Simulation summary

Within DFT (LDA), an As-on-Sb substitution (As<sub>Sb</sub>) in K<sub>3</sub>Ag<sub>3</sub>Sb<sub>2</sub> [#166] (1 in 8) is found to have a calculated max. energy gap near E<sub>F</sub> of 1.217 eV and a calculated energy of the lowest unoccupied state relative to the highest occupied state of 1.217 eV.
An Ag-on-Ca substitution (Ag<sub>Ca</sub>) (site 1 of 3) in breyite (monocalcium silicate) [#2] (1 in 6) was studied in DD-PBE0 (remark: doubtful), where its calculated max. energy gap near E<sub>F</sub> equals 4.152 eV.
Within DFT-PBEsol, a N-on-O substitution (N<sub>O</sub>) (site 3 of 5) in Lu<sub>2</sub>TiSiO<sub>7</sub> [#8] (1 in 21) is found to have a calculated max. energy gap near E<sub>F</sub> of 2.831 eV and a calculated energy of the lowest unoccupied state relative to the highest occupied state of 0.469 eV.
Experiment gives undoped MgSiN2 (wurtzite-type superstructure, orthorhombic, Pna21) a band gap of 5.6 eV (powder, X-ray absorption and emission spectroscopy). A Ru-on-Si substitution (Ru<sub>Si</sub>) in beta-NaFeO2-type magnesium silicon nitride (1 in 8) was studied in optB88-vdW (remark: doubtful), where its calculated max. energy gap near E<sub>F</sub> equals 1.486 eV.
When undoped Cu2ZnSiS4 (wurtz-stannite, Pmn21) is measured, the band gap is 3.1 eV (indirect, E parallel to c, extrapolated to 0 K). Within hybrid DFT (HSE06), a Pt-on-Zn substitution (Pt<sub>Zn</sub>) in wurtz-stannite CZSiS (1 in 4) is found to have a calculated max. energy gap near E<sub>F</sub> of 1.588 eV and a calculated energy of the lowest unoccupied state relative to the highest occupied state of 0.580 eV.
KNaSn<sub>2</sub>Cl<sub>6</sub> [#146] was studied in RS-DDH, where its calculated max. energy gap near E<sub>F</sub> equals 4.423 eV and its calculated energy of the lowest unoccupied state relative to the highest occupied state equals 4.423 eV.
Within evGW@r2SCAN, LiNbO2 [P63/mmc] (remark: doubtful) is found to have a calculated max. energy gap near E<sub>F</sub> of 2.728 eV.
ordered ZnS<sub>0.75</sub>Te<sub>0.25</sub> [#38] was studied in DD-RSH-CAM, where its calculated max. energy gap near E<sub>F</sub> equals 2.096 eV and its calculated energy of the lowest unoccupied state relative to the highest occupied state equals 2.096 eV.
A Ba-on-K substitution (Ba<sub>K</sub>) in ordered Cs<sub>0.5</sub>K<sub>0.5</sub>O [#15] (1 in 8) was studied in DFT (r2SCAN), where its calculated max. energy gap near E<sub>F</sub> equals 2.100 eV and its calculated energy of the lowest unoccupied state relative to the highest occupied state equals 0.000 eV.
Measurements on undoped SiO2 (phase not stated) find a band gap of 9.0 eV (indirect). Within DD-RSH-CAM, a Be-on-Si substitution (Be<sub>Si</sub>) (site 2 of 4) in SiO<sub>2</sub> (silicon(IV) oxide) [#1] (1 in 8) (remark: doubtful) is found to have a calculated max. energy gap near E<sub>F</sub> of 6.148 eV.
An Ir-on-Co substitution (Ir<sub>Co</sub>) in CoCl<sub>3</sub> (cobaltic chloride) [#12] (1 in 8) was studied in hybrid DFT (HSE06), where its calculated max. energy gap near E<sub>F</sub> equals 2.514 eV and its calculated energy of the lowest unoccupied state relative to the highest occupied state equals 2.514 eV.
Within DD-RSH-CAM, Hf3TiO8 [P-43m] is found to have a calculated max. energy gap near E<sub>F</sub> of 6.327 eV and a calculated energy of the lowest unoccupied state relative to the highest occupied state of 6.327 eV.